First-principles data

Ge1 Sn1 Te3 (P-31m, #162) (under biaxial strain of -3% in the (0001) plane) was studied in r2SCAN+rVV10, where its average volume per atom equals 30.9 Å^3/atom.
tantalum molybdenum selenide (TaMo2Se6) (Cm, #8) (under biaxial strain of -1.6% in the (001) plane) was studied in r2SCAN+D3(BJ), where its average volume per atom equals 20.3 Å^3/atom.
Mn2IrRh2PtAl2 (I-4) was studied in r2SCAN, where its average volume per atom equals 13.8 Å^3/atom.
Within r2SCAN, Cd4 S2 Se3 Sn1 (R-3m, #166) is found to have an average volume per atom of 22.7 Å^3/atom.
C2H6Zn (P21/c, #14) (under 4 GPa pressure) was studied in LDA, where its average volume per atom equals 7.2 Å^3/atom.
Within PBEsol, molybdenum silicide (Mo3Si2) (P4/mbm, #127) is found to have an average volume per atom of 14.1 Å^3/atom.
Within HSE06+D3, C18H8N4O2 (C2/m, #12) (under 0.5 GPa pressure) is found to have an average volume per atom of 9.6 Å^3/atom. When C18H8N4O2 (C2/m) at ambient pressure is measured, the volume is 10.04 Å³/atom (296 K, diffraction).
Within PET-OMat-S (machine-learned potential), cadmium tin selenide (Cd4SnSe5) (R-3m, #166) is found to have an average volume per atom of 24.6 Å^3/atom.